Computed values

NaSn₃ [Pm3̄m], uniaxially strained by -1.2% along [001]
functional: PBEsol
density: 6.174 g/cm³
mean distance to the nearest neighbour: 3.295 Å
shortest distance from Na to its first shell of neighbours: 3.295 Å
longest distance from Na to its first shell of neighbours: 3.321 Å
mean transverse strain: 0.418 %

Ga2TeSe, sheet, +1% biaxial strain in its plane
functional: PET-OMat-S (machine-learned potential)
energy relative to the unstrained cell: 1.648 meV/atom
mean in-plane stress, positive in tension: 0.752 N/m

AlNbO₄ [P4̄m2]
functional: r²SCAN
remark: doubtful
mean electron mass: 0.75 m_e

HfSiO₄ [P2]
functional: r²SCAN
volume: 15.3 Å³/atom
measured: HfSiO4 (I41/amd): volume 10.73 Å³/atom (diffraction)

Pd₇Ni₂Cu₁₉ [P4/mmm]
functional: PBE
volume: 12.8 Å³/atom

Li2TaNbO6 [R-3]
functional: rSCAN
mean electron mass: 0.64 m_e

Sc₂PCl₂I, two-dimensional (2D) nanosheet, both in-plane lattice constants changed by +3%
functional: PBEsol
mean distance to the nearest neighbour: 2.586 Å
height between the outermost atoms: 8.429 Å
shortest distance from Cl to its first shell of neighbours: 2.532 Å
longest distance from Cl to its first shell of neighbours: 2.544 Å

Ni3Cu3Sn2 [Pm], -2% uniaxial strain along [001]
functional: PBE
density of states within about 0.2 eV of the Fermi level: 0.512 states/eV per atom
energy relative to the unstrained cell: 2.521 meV/atom
uniaxial stress, positive in tension: -3.036 GPa

VPd3 [Pm-3m]
functional: PBEsol
longitudinal speed of sound in a polycrystal: 5.609 km/s
transverse speed of sound in a polycrystal: 2.996 km/s
elastic Debye temperature: 412.2 K
measured: VPd3 (I4/mmm): longitudinal speed of sound 5.14 km/s (by ultrasonic measurement, on a polycrystal), transverse speed of sound 2.66 km/s (by ultrasonic measurement, on a polycrystal)

YScInN3 [P3m1], -0.8% biaxial strain in the (10-10) plane
functional: PBEsol
lowest optical phonon at the zone centre (negative if imaginary): 106.2 cm⁻¹
mean electronic relative permittivity: 9.361
long-wavelength refractive index (mean over directions): 3.060

MgPtO₂ [R3̄m]
functional: r²SCAN
remark: doubtful: it includes the strain energy of another functional's geometry
energy of formation: -1.05 eV/atom

In5PAs4 [R3m]
functional: PET-OMAD-S (machine-learned potential)
bulk modulus: 55 GPa

ordered Cs₀.₅Na₀.₅Cl [Cmcm]
functional: PBEsol
mean electron mass: 0.40 m_e

10H-SiC [P3m1]
functional: PBE0@PBE
calculated smallest direct gap: 4.811 eV
measured: SiC (3C, F-43m): smallest direct gap 5.8 eV (X5v-X1c critical point transition, assigned with band calculation, reflectivity)

Nd₂Zn₃Tl₃ [Pmmm], under biaxial strain of +1.6% in the (010) plane
functional: PET-OMat-S (machine-learned potential)
volume: 24.9 Å³/atom

TiO2 [Pnma], +1.5% shear strain between [100] and [010]
functional: r²SCAN
mean electron mass: 2.28 m_e
measured: unstrained TiO2 (anatase, I41/amd): electron mass 1 m_e (approximate)